{"compound": "Fe2 O9 Se3", "space_group": "P63/m", "method": "DFT (PBE)", "volume [Å³ per atom]": 15, "lab value": "volume 14.04 Å³/atom (293 K, diffraction)"}
{"compound": "D022 VAl3", "space_group": "I4/mmm", "method": "OFR2", "volume [Å³ per atom]": 14}
{"compound": "alpha-Bi2O3", "method": "r²SCAN+rVV10", "volume [Å³ per atom]": 16, "lab value": "volume 16.47 Å³/atom (diffraction)"}
{"compound": "monoclinic GeP", "space_group": "C2/m", "method": "HSEsol", "volume [Å³ per atom]": 21, "lab value": "volume 20.75 Å³/atom (90 K, diffraction)"}
{"compound": "rutile-type OsO2", "method": "r²SCANh", "volume [Å³ per atom]": 11, "lab value": "volume 10.75 Å³/atom (diffraction)"}
{"compound": "S3 Ta1 Tl1", "space_group": "Pnma", "method": "BEEF-vdW", "volume [Å³ per atom]": 25, "lab value": "volume 22.97 Å³/atom (diffraction)"}
{"compound": "roaldite (Fe4N)", "method": "optB86b-vdW", "volume [Å³ per atom]": 11, "lab value": "Fe4N (P-43m): volume 10.89 Å³/atom (diffraction)"}
{"compound": "B1 RbCl", "method": "r²SCANh", "volume [Å³ per atom]": 36, "lab value": "volume 35.63 Å³/atom (diffraction)"}
{"compound": "B2 TiCo", "space_group": "Pm-3m", "method": "OFR2", "volume [Å³ per atom]": 13}
{"compound": "NdPt2", "space_group": "Fd-3m", "method": "vdW-DF3-opt2", "volume [Å³ per atom]": 19, "lab value": "volume 18.98 Å³/atom (diffraction)"}
{"compound": "tetragonal BiOI", "space_group": "P4/nmm", "method": "BLYP", "remark": "it relaxed far from the starting structure", "volume [Å³ per atom]": 43, "lab value": "volume 24.16 Å³/atom (diffraction)"}
{"compound": "pyrite-type PtSb2", "space_group": "Pa-3", "method": "PBE+D3", "volume [Å³ per atom]": 23, "lab value": "volume 22.28 Å³/atom (diffraction)"}
{"compound": "full-Heusler Co2MnSn", "method": "r²SCAN+rVV10", "volume [Å³ per atom]": 13, "lab value": "volume 13.57 Å³/atom (diffraction)"}
{"compound": "demicheleite-(Cl) (BiSCl)", "method": "r²SCAN-L", "volume [Å³ per atom]": 27, "lab value": "volume 25.79 Å³/atom (diffraction)"}
{"compound": "spinel CdCr2O4", "space_group": "Fd-3m", "method": "RPBE", "volume [Å³ per atom]": 12, "lab value": "volume 11.34 Å³/atom (diffraction)"}
{"compound": "Ga3 Ge2 Nd3 O10 S3", "space_group": "P-62c", "method": "BEEF-vdW", "volume [Å³ per atom]": 16}